Ti2Ni4SnGa (P4/mmm) by DFT-r2SCAN -> mass per unit volume 8.017 g/cc, average distance from each atom to its closest neighbor 2.557 angstrom, lattice parameter a 4.054 angstrom, c 6.539 angstrom, average distance from the Sn site to its 14 nearest neighbors 2.833 angstrom
Ir2Mo5Ti (P-4m2), uniaxial [100] strain of +4.5% by DFT-PBEsol -> mean atomic volume 15.4 Å3/atom
AgCu2Pd (P4/mmm) by EAM (force field) -> elastic stiffness constant C44 62.59 GPa, VRH Poisson's ratio 0.391, longitudinal sound speed in the polycrystalline material 4.179 km s⁻¹, v_t (polycrystal) 1.770 km s⁻¹, Debye characteristic temperature from elastic data 246.5 K
C16H11BrO (P21/c), at 1 GPa by HSE06+D3 -> mean atomic volume 9.8 Å3/atom; vs observed: C16H11BrO (P21/c) at ambient pressure: volume = 10.64 Å³/atom (153 K, diffraction)
Mg4Eu3Sr (P4/mmm) by PBEsol+U -> mean atomic volume 33.4 Å3/atom
C9H8BrNO (P-1) by CAM-B3LYP -> computed smallest direct gap 7.070 eV
tristrontium dibismuthide (Sr3Bi2) (R-3c) by DFT (LDA) -> conduction-band effective mass 0.09 mₑ
C6H21AlN3P (Cc) by DFT (LDA) (remark: doubtful) -> m_h* (harmonic average over directions) 4.846 mₑ
UAsSe (P4/nmm) by DFT-PBEsol -> bulk modulus 98 GPa; vs observed: bulk modulus = 99 GPa
GaInS3 (Cmc21), -1.2% equibiaxial strain in (010) by rev-vdW-DF2 -> conduction-band effective mass 0.20 mₑ
NiSi2P3 (Cc) by r2SCAN+rVV10 (remark: doubtful: it includes the strain energy of another functional's geometry) -> relative energy E_rel (reference: Imm2 ordering) 22.64 meV/atom
Al3Rh2 (I4/mmm) by AM05 -> average DOS within approximately ±0.2 eV of the Fermi level 0.558 states/eV per atom